Simulation summary

Crystal & Space group & System & Theory & Result & observed \\
\hline
Sc2GaAlSe6 & Cm & - & SevenNet-l3i5+D3(BJ) (machine-learned potential) & lowest optical-branch frequency at the BZ center (negative for an imaginary mode) 43.15 cm-1 & - \\
SmPd2Ga2 & I4/mmm & biaxial ε∥ = +1%, (110) plane & LDA & mean atomic volume 18.0 Å^3/atom & unstrained SmPd2Ga2 (I4/mmm): volume = 18.52 Å³/atom (298 K, diffraction) \\